C66: calculated and measured

### tetragonal GeO2
| source | value | notes |
|---|---|---|
| GGA-PBEsol | 244 GPa | calculated |
| r²SCAN | 262 GPa | calculated |
| LDA | 262 GPa | calculated |
| lab | 258.4 GPa | single crystal, ultrasonics |

### zircon (ZrSiO4)
| source | value | notes |
|---|---|---|
| HSE06 | 49.7 GPa | calculated |
| r²SCAN | 49 GPa | calculated |
| LDA | 46.7 GPa | calculated |
| lab | 48.2 GPa | zircon |

### wurtzite ZnS
| source | value | notes |
|---|---|---|
| PBE0 | 33.8 GPa | calculated |
| GGA-PBE | 32.1 GPa | calculated |
| GGA-PBEsol | 33.5 GPa | calculated |
| lab | 32.4 GPa | - |

### hexagonal close-packed Os
| source | value | notes |
|---|---|---|
| PBE0 | 306 GPa | calculated |
| LDA | 283 GPa | calculated |
| GGA-PBE | 256 GPa | calculated |
| lab | 268 GPa | single crystal |

### hcp Zn
| source | value | notes |
|---|---|---|
| GGA-PBEsol | 70.7 GPa | calculated |
| GGA-PBE | 61.6 GPa | calculated |
| r²SCAN | 75.4 GPa | calculated |
| lab | 67 GPa | single crystal, 298 K |

### rutile MgF2 (P42/mnm)
| source | value | notes |
|---|---|---|
| LDA | 107 GPa | calculated |
| GGA-PBEsol | 94 GPa | calculated |
| PBE0 | 95.6 GPa | calculated |
| lab | 95.5 GPa | tetragonal, single crystal, 298 K |
| lab | 97.8 GPa | single crystal, 298 K, ultrasonic pulse |
| lab | 95.6 GPa | single crystal, 300 K |

### α-GaAsO4
| source | value | notes |
|---|---|---|
| GGA-PBEsol | 14.8 GPa | calculated |
| LDA | 13.3 GPa | calculated |
| r²SCAN | 16.4 GPa | calculated |
| lab | 19.12 GPa | single crystal, Brillouin spectroscopy |
| lab | 19.1 GPa | by Brillouin spectroscopy, on a single crystal |
| lab | 19.2 GPa | experiment quoted from Cambon et al. |

### YVO4 (I41/amd)
| source | value | notes |
|---|---|---|
| r²SCAN | 17.6 GPa | calculated |
| lab | 16.2 GPa | zircon, 300 K, ultrasonic |